Calculated properties

crystal	space group	method	volume [Å³/atom]	lab value
CsCl-type CoSi	Pm-3m	PET-OMat-S (machine-learned potential)	11	-
hexagonal ClFZr	P6_3/mmc	DFT (LDA)	21	-
body-centered cubic Nb	-	MACE-MPA-0 (machine-learned potential)	18	volume 18.56 Å³/atom (diffraction)
orthorhombic NaO3Ta	Pnma	DFT-PBE	12	volume 11.74 Å³/atom (diffraction)